formula, space group, case, method, mean atomic volume [Å³/atom], measured
SnGe9Si2, P3m1, (0001) in-plane biaxial strain of -1.2%, GFN1-xTB (tight binding), 24.2, -
In3GaN4, P3m1, -, PBE, 14.9, -
RbBiO3, Pm-3m, -, PW91, 16.1, -
NbN, P6_3mc, -, PET-OMat-S (machine-learned potential), 13.4, NbN (Fm-3m): volume 10.47 Å³/atom (diffraction)
Sc5Al3N8, Pm, (001) in-plane biaxial strain of -1.6%, PBE, 10.1, -
zinc-blende GaN, F-43m, -, LDA, 11.2, GaN (P63mc): volume 11.52 Å³/atom (diffraction)
L12 Pd3Sn, -, -, rev-vdW-DF2, 16.1, volume 15.71 Å³/atom (diffraction)
HfNi2Si2, I4/mmm, -, PBE, 13.6, -
NbIr3, Pm-3m, 7.5 GPa, PET-OMAD-S (machine-learned potential), 14.3, NbIr3 (Pm-3m) at ambient pressure: volume 14.75 Å³/atom (diffraction)
CaCu2O2, I4_1/amd, +1.6% strain applied along the [110] axis, PBE, 13.6, -
SnGe5Si2, R3m, at 3 GPa, PET-OMat-S (machine-learned potential), 23.3, -
Ni2H, R-3m, +0.5% strain applied along the [0001] axis, PET-OMat-S (machine-learned potential), 7.8, -
CaMgFeH6, F-43m, -, SevenNet-0 (machine-learned potential), 8.6, -
body-centered cubic Ta, -, -, PBEsol, 17.7, volume 18.01 Å³/atom (diffraction)
SnGe2SiO8, C2/m, -1% strain applied along the [001] axis, rigid-ion Morse (force field), 9.7, -
PbTiO3, Pm-3m, 5 GPa, rVV10, 12.3, "PbTiO3 (P4mm) at ambient pressure: volume 12.66 Å³/atom (90 K, diffraction)"